First-principles data

crystal & space group & system & functional & remark & result & experiment \\
\hline
vanadium ruthenium iridium oxide (VRuIr₂O₈) & Immm, no. 71 & - & PBEsol+SOC & doubtful: it includes the strain energy of another functional's geometry & energy of mixing from RuIrO4 and VIrO4 in the Cmmm structure 3.320 meV/atom & - \\
Cd2 S1 Te2 Zn1 & Cm, no. 8 & - & DFT (PBEsol) & - & volume 28.6 Å³/atom & - \\
Ge1 Sb1 Se3 & R3m, no. 160 & - & SCAN+rVV10 & - & energy of formation -0.18 eV/atom & - \\
intermetallic ScZr₂Zn & I4̄m2, no. 119 & - & DFT (r2SCAN) & - & density 5.908 g/cm³; mean distance to the nearest neighbour 3.030 Å; lattice constant a 4.285 Å; lattice constant c 8.964 Å; mean distance from the Zn site to its 12 nearest neighbours 3.077 Å & - \\
LaGeN2F & Cmcm & -0.8% uniaxial strain along [100] & DD-RSH-CAM & - & calculated band gap 3.35 eV & - \\
Ca2 I1 Sb1 & R3̄m, no. 166 & - & DFT (r2SCAN) & - & hole mass (harmonic mean over directions) 0.537 m_e; shear modulus (Hill average) 15.96 GPa; Young's modulus (Hill average) 40.11 GPa; elastic constant C11 55.17 GPa; elastic constant C12 18.12 GPa & - \\
Sc2PSe & P4/mmm & - & DFT (r2SCAN) & without LO-TO splitting & top optical phonon 300 cm-1 & - \\
Al1 As1 Ga2 Sb2 & Imm2, no. 44 & - & HISS & - & volume 26.4 Å³/atom & - \\
rubidium silver antimonide (Rb₃Ag₃Sb₂) & R3̄m, no. 166 & with the lattice vectors of Cs₃Ag₃Sb₂ & DFT (LDA) & - & calculated band gap 1.15 eV & - \\
B2 NiMn & Pm3̄m, no. 221 & +4.5% uniaxial deformation along [111] & MEAM (force field) & - & lowest optical phonon at the zone centre (negative if imaginary) 270.0 cm⁻¹ & - \\
intermetallic Au₃Hg₂ & I4/mmm, no. 139 & - & DFT (LDA) & doubtful: it includes the strain energy of another functional's geometry & energy of formation 0.07 eV/atom & - \\
Ca2Pd3Zn & R-3m & - & hybrid DFT (HSE06) & - & volume 19.1 Å³/atom & - \\
intermetallic MnCo₃ & Pm3̄m, no. 221 & - & DFT (LDA) & - & density of states within about 0.2 eV of the Fermi level 1.357 states/eV per atom; mean Fermi velocity 2.909 10⁵ m/s; spin polarisation near the Fermi level 38.64 %; largest spin moment on one atom 1.733 μB & Co0.75Mn0.25 (alloy, Fm-3m): ordered moment = 0.6 μB (for Co, average moment) \\
barium cobalt rhodium germanide (BaCoRhGe₂) & I4̄m2, no. 119 & - & DFT (PBEsol) & - & lowest optical phonon at the zone centre (negative if imaginary) 102.3 cm⁻¹; resistivity from phonons at 300 K (in the basal plane) 30.87 μΩ cm; resistivity from phonons at 300 K (along c) 13.06 μΩ cm; electron-phonon coupling constant λ 0.165; electrons' mean free path at 300 K 13.53 nm & - \\
stannite Cu₂CdSnSe₄ & - & +4.5% uniaxial deformation along [001] & DFT (r2SCAN) & - & lowest optical phonon at the zone centre (negative if imaginary) 50.27 cm⁻¹ & - \\
sodium manganese tin sulfide (Na₂MnSnS₄) & I4̄, no. 82 & +2% (001) biaxial strain & PBE0 & - & net moment 0.00 μB/atom & - \\
magnesium zinc oxide (MgZnO₂) & P6₃mc, no. 186 & at a pressure of 1.5 GPa & DFT (r2SCAN) & - & volume 11.7 Å³/atom & - \\
Rb2 S2 Te1 & Cmc2₁, no. 36 & - & DFT (r2SCAN) & - & lowest optical phonon at the zone centre (negative if imaginary) 45.39 cm⁻¹; mean electronic relative permittivity 4.703; long-wavelength refractive index (mean over directions) 2.169 & - \\
C6 Ge1 Si3 & Cm, no. 8 & - & r2SCAN+SOC & - & volume 9.8 Å³/atom & - \\
Y2Ni2Ga & Immm & -1.5% biaxial strain in the (001) plane & PBEsol+DMFT & - & largest lasting moment of a d shell in the paramagnet 0.038 μB; largest instantaneous moment of a d shell 1.012 μB; mass enhancement of the quasiparticles 1.139 & - \\
intermetallic ScFePt₂ & C2/m, no. 12 & - & PBEsol+SOC & - & density of states within about 0.4 eV of the Fermi level 0.835 states/eV per atom; largest spin moment on one atom 2.697 μB; largest orbital moment on one atom, in size 0.105 μB & - \\
C1 S1 Sc1 Y1 & P3̄m1, no. 164 & - & DFT (r2SCAN) & - & volume 17.3 Å³/atom & - \\
sodium copper carbide (NaCuC₂) & P4/mmm, no. 123 & +1% (110) biaxial strain & DFT (r2SCAN) & doubtful & static permittivity 6.4 & - \\
Ge2 Ni6 Si1 & P6̄2m, no. 189 & - & MACE-MPA-0 (machine-learned potential) & - & energy of formation -0.40 eV/atom & - \\